Simulation summary

Compound	Space group	Theory	Longitudinal wave velocity of the polycrystalline aggregate [km s⁻¹]	Transverse elastic wave velocity in the polycrystal [km s⁻¹]	Debye temperature from elastic constants [K]	experiment
Sr2Sc2InGa	Imma, No. 74	GGA-PBEsol	3.858	2.127	228.4	-
Li2TlAs	Fm-3m, No. 225	MACE-MPA-0 (machine-learned potential)	3.055	1.478	184.6	-
NbMo	Cmmm, No. 65	GGA-PBEsol	5.968	2.935	387.1	Nb0.5Mo0.5 (alloy, bcc, Im-3m): Debye temperature 380 K (calorimetric)
Ca2Pd2Cu	Immm	GGA-PBEsol	4.421	2.256	277.1	-
InAl4Sb2P3	Cm	GGA-PBEsol	5.490	3.049	348.2	-
HfZr2N2	Immm	GGA-PBEsol	6.149	3.439	471.9	-
CoPt3Al4	R3, No. 146	GGA-PBEsol	5.056	2.505	348.6	-
InGa3Al2N6	Pmm2	r²SCAN	7.759	4.385	639.8	-
PdTe2 (palladium ditelluride)	Pa-3, No. 205	PET-OMAD-S (machine-learned potential)	3.582	1.550	181.2	PdTe2 (CdI2-type 1T, P-3m1): Debye temperature 207 K (single crystal, calorimetric, specific heat)
Ti2PtSi2	Immm	GGA-PBEsol	6.274	3.510	474.5	-
Hf2RuRh	Fm-3m, No. 225	PET-OMAD-S (machine-learned potential)	4.277	1.892	248.6	-
Ba2Zn4AlGaSn2	Amm2, No. 38	GGA-PBEsol	3.815	2.127	247.5	-
BaSrFe4P2As2	Amm2, No. 38	GGA-PBEsol	5.113	2.931	374.4	-
Cu2FeBr4	I-42m, No. 121	GGA-PBEsol	2.752	1.455	167.3	-
CaHe2TiF6	Fm-3m, No. 225	PET-MAD-S 1.6 (machine-learned potential)	6.091	3.258	446.1	-
Mg2TiGeO6	R3, No. 146	GGA-PBEsol	8.197	4.522	696.4	-